Simulation summary

Q: What does r²SCAN give for Cd3HgS2Se2 (R3m)?
A: The calculated minimum direct band gap is 0.609 eV.

Task: estimate the HSE06 result for Mg3N2(10-10) surface (P6_3/mmc) (6.0 Å film).
Answer: calculated minimum direct band gap 1.368 eV
Experimentally, bulk Mg3N2 (anti-bixbyite, Ia-3) has a band gap of 2.8 eV.

Task: estimate the PBEsol result for GaAl2BN4 (I-4).
Answer: calculated minimum direct band gap 2.994 eV

Q: What does N12-SX give for a sheet of InSbSe3 (P3m1) (3 layers)?
A: The calculated minimum direct band gap is 0.862 eV.
As measured, bulk InSbSe3 (Pnma) has a band gap of 0.92 eV (optical measurement).

Q: What does HSE06 give for a (110) film of ZrPtZnIn (about 9 Å thick, with Al for the outermost In) (remark: doubtful: the gap is so narrow that the bands may be crossed or inverted)?
A: The calculated minimum direct band gap is 0.106 eV.

Q: What does HSE06 give for K2Hg2AsSb(11-20) surface (P3m1) (9.3 Å film)?
A: The calculated minimum direct band gap is 1.462 eV.

Task: estimate the HISS result for InGa4P4Sb(100) surface (Imm2) (4.0 Å film).
Answer: calculated minimum direct band gap 2.488 eV

Task: estimate the HISS+SOC result for HgGa4P4Se(11-20) surface (R3m) (7.8 Å film).
Answer: calculated minimum direct band gap 2.675 eV

Q: What does HSE06 give for Ag3Te(0001) surface (P6_3/mmc) (4.7 Å film)?
A: The calculated minimum direct band gap is 0.830 eV.

Task: estimate the HSEsol result for CaAl2O4 (P2_1/m).
Answer: calculated minimum direct band gap 6.771 eV

Task: estimate the HSE06 result for the (110) surface of Al2SiS (I-42d) (11.7 Å film).
Answer: calculated minimum direct band gap 1.281 eV

Q: What does HSE12s give for SnSi2Ge3(110) surface (Cmc2_1) (7.9 Å film, hydrogen-capped)?
A: The calculated minimum direct band gap is 2.175 eV.

Q: What does HSEsol give for SrSbO2Cl(010) surface (P2_1/m) (4.2 Å film)?
A: The calculated minimum direct band gap is 3.884 eV.

Task: estimate the HSE06 result for Bi2SeO6 (Ccce).
Answer: calculated minimum direct band gap 3.601 eV

Q: What does N12 give for RbAlS2 (Ama2)?
A: The calculated minimum direct band gap is 3.642 eV.

Q: What does r²SCAN+rVV10 give for the (010) surface of Ga3BNAs3 (Cm) (5.5 Å film)?
A: The calculated minimum direct band gap is 0.419 eV.

Q: What does HSE06 give for the (010) surface of Tl2ZrSe3 (P21/m) (6.0 Å film)?
A: The calculated minimum direct band gap is 2.150 eV.

Q: What does PBEsol give for KCuTe(11-20) surface (P-6m2) (11.0 Å film)?
A: The calculated minimum direct band gap is 1.329 eV.

Task: estimate the r²SCAN+D3(BJ) result for a free-standing 2D crystal of Li2PdBr6 (P-31m) (2 layers).
Answer: calculated minimum direct band gap 1.477 eV

Task: estimate the rVV10 result for a sheet of ScInS3 (Cmc21) (2 layers).
Answer: calculated minimum direct band gap 1.749 eV

Q: What does HSE12s give for NaSnF2Br(010) surface (P2_1/m) (8.1 Å film)?
A: The calculated minimum direct band gap is 4.235 eV.

Q: What does HSE06 give for SrWO4(110) surface (Cmc2_1) (11.2 Å film)?
A: The calculated minimum direct band gap is 4.759 eV.

Task: estimate the r²SCAN+D3(BJ)+SOC result for a sheet of TeSe2 (C2) (2 layers).
Answer: calculated minimum direct band gap 1.635 eV

Task: estimate the HSE06 result for CsGaBr4 (Pnma).
Answer: calculated minimum direct band gap 4.774 eV